NH4BC4N4 (I41/a): theory against experiment

Density: calculated: r2SCAN+rVV10 1.27 g/cm³ | experiment: 1.177 g/cm³ (tetragonal, calculated from X-ray cell)
Volume: calculated: r2SCAN+rVV10 12.42 Å³/atom | experiment: 13.39 Å³/atom (293 K, diffraction)